Calculated properties

Calculations on Zr₂TaC₂N (P-3m1) with optB88-vdW yield a theoretical bandgap energy of 0.0 eV.
As measured, NiS (P63/mmc) has a volume of 13.60 Å³/atom (diffraction). With RPBE, we obtain for alpha-nickel(II) sulfide a volume per atom of 14 A^3/atom.
With revPBE, we obtain for CaSn (Cmcm) (remark: doubtful) a Fermi velocity averaged over the Fermi surface of 3.854 10⁵ m/s.
Experiment gives GaP (zincblende, F-43m) at ambient pressure a band gap of 2.25 eV (300 K). Calculations on zinc-blende GaP (F-43m) (at 2 GPa) with r²SCAN yield a theoretical bandgap energy of 1.9 eV.